When cubic PbHfO₃ (relaxed from Pmmm) is calculated with PBE (remark: doubtful: it includes the strain energy of another functional's geometry), the total energy with respect to the Pm3̄m structure is -0.01 meV/atom.
We ran optB88-vdW on a sheet of Sn₃Ge₅S₃Se₅ and found that its calculated electronic band gap is 1.03 eV.
When ScAlN2 in P4/mmm (+1.2% biaxial strain in the (100) plane) is calculated with GW (G0W0 from LDA), the calculated electronic band gap is 1.71 eV.
When a sheet of GeSc₂Te₄ is calculated with HSE06, the ionization potential (IP) is 5.53 eV.
We ran optB86b-vdW on NbSi2CGe2 in Imm2 and found that its electronic density of states near the Fermi level (within about 0.2 eV) is 0.376 states/eV per atom.
We ran PBE on pretulite (ScPO₄) (under biaxial strain of +2% in the (001) plane, other dimensions fixed) and found that its low-frequency dielectric constant is 13.5.
When β-NaFeO2-type MgSiN₂ (+1% biaxial strain parallel to (010)) is calculated with PET-OMAD-S (machine-learned potential), the cell volume per atom is 10.8 A^3/atom.
We ran PBEsol on rhombohedral MgHgS₂ in R3m (+1.5% biaxial strain parallel to (0001)) and found that its cell volume per atom is 24.3 A^3/atom.
When orthorhombic PtCu in Amm2 is calculated with PBEsol, the calculated electronic band gap is 0.00 eV.
When orthorhombic PtPd₃Ni₂Si₃ in Amm2 (uniaxial strain ε = -2% along [001]) is calculated with PBEsol, the cell volume per atom is 12.9 A^3/atom.
When tetragonal Pt₂CuAl in P4/mmm (uniaxial strain ε = +1.5% along [110]) is calculated with EAM (force field) (remark: doubtful: it relaxed to a cell whose proportions differ from the given one's by over 8%), the strain energy per atom is 1.684 meV/atom and the uniaxial tensile stress (negative in compression) is 2.538 GPa.
When InGaN2 in P3m1 (+3% shear strain between [11-20] and [1-100]) is calculated with GFN1-xTB (tight binding), the strain energy per atom is 1.533 meV/atom and the shear stress σs is 1.163 GPa.
We ran PBE on trigonal Ta₆CN₂ in P312 and found that its electronic density of states near the Fermi level (within about 0.2 eV) is 0.286 states/eV per atom.
We ran PBE on monoclinic Mo₃CrCN₃ in Pm (P = 1.5 GPa) and found that its electronic density of states near the Fermi level (within about 0.2 eV) is 0.555 states/eV per atom.
We ran PBE on orthorhombic Na₂PtO₂ in Immm (uniaxial strain ε = +1.5% along [001]) and found that its cell volume per atom is 14.2 A^3/atom. When unstrained Na2PtO2 (Immm) is measured, the volume is 13.71 Å³/atom (diffraction).
We ran PBE on trigonal Ga₂NP in P3m1 (under biaxial strain of -3.6% in the (0001) plane, other dimensions fixed) and found that its electronic density of states near the Fermi level (within about 0.2 eV) is 0.082 states/eV per atom.
When orthorhombic KBaMnO₃ in Cmce is calculated with PBE+U, the largest local spin magnetic moment μ_spin is 3.810 μB.
When Nb3MoO6 in R3 is calculated with r2SCAN, the electronic density of states near the Fermi level (within about 0.2 eV) is 0.650 states/eV per atom.
When tetragonal Pb₂HfTiO₆ in P4/mmm is calculated with RPBE, the calculated min. direct gap is 1.747 eV.
When tetragonal NbTe₄ in P4/mcc is calculated with PET-OMAD-S (machine-learned potential), the heat of formation is -0.34 eV/atom.
When orthorhombic tridymite (SiO2) in C2221 is calculated with HSE06@PBE, the calculated min. direct gap is 7.446 eV. Measurements on SiO2 (P42/mnm) find an optical gap of 8.75 eV (single crystal, 290 K, optical absorption threshold).
We ran r2SCAN on Li2CdSnS4 in Pmn21 (-1.5% biaxial strain in the (010) plane) and found that its hole effective mass mh* harmonically averaged over directions is 0.700 m_e, its strain energy per atom is 2.550 meV/atom and its average of the two in-plane principal stresses (tension taken as positive) is -1.082 GPa.
We ran r2SCAN on CsBi in P21/c (+4.5% shear strain between [001] and [010]) (remark: doubtful: the cell may not be fully relaxed) and found that its electron effective mass is 0.55 m_e.
When KNa3Ga6 in I4mm (-3% biaxial strain in the (001) plane) is calculated with LDA, the a-axis length is 5.688 angstrom, the cell parameter along the c axis is 13.49 angstrom, the ρ is 4.004 g/cc, the average nearest-neighbor distance is 2.684 angstrom, the distance from gallium to the closest atom in its first coordination shell is 2.297 angstrom and the longest Ga–X distance (X = first-shell neighbor) is 3.176 angstrom.
When LiNO3 in R-3c is calculated with HSE06@PBE, the calculated min. direct gap is 5.585 eV.
When orthorhombic TiNiGe in Pnma (P = 3 GPa) is calculated with PBEsol, the cell volume per atom is 13.3 A^3/atom.
We ran r2SCAN on vacancy-ordered double perovskite Rb₂SnCl₆ and found that its cell volume per atom is 29.3 A^3/atom. Experiment gives Rb2SnCl6 (Fm-3m) a volume of 28.94 Å³/atom (diffraction).
We ran rigid-ion Morse (force field) on ScAlO3 in Cm (remark: without LO-TO splitting) and found that its ω_max(Γ) is 943 cm^-1.
We ran PBEsol on trigonal AgIn in P3m1 (+0.8% biaxial strain parallel to (0001)) (remark: doubtful: the k-mesh, or the interpolation on it, may be too coarse) and found that its electronic density of states near the Fermi level (within about 0.2 eV) is 0.335 states/eV per atom.
When monoclinic ZrCl₄ in P2/c (P = 1.5 GPa) is calculated with r2SCAN+D3(BJ) (remark: doubtful), the hole effective mass mh* harmonically averaged over directions is 1.480 m_e.
We ran r2SCAN on orthorhombic Zr₄HfO₁₀ in Immm (P = 12 GPa) (remark: doubtful) and found that its hole effective mass mh* harmonically averaged over directions is 0.704 m_e.
When VSn2S6 in P-3m1 (-2% biaxial strain in the (0001) plane) is calculated with LDA (remark: doubtful), the electronic density of states near the Fermi level (within about 0.2 eV) is 0.215 states/eV per atom and the DOS spin polarization near EF is 87.83 %.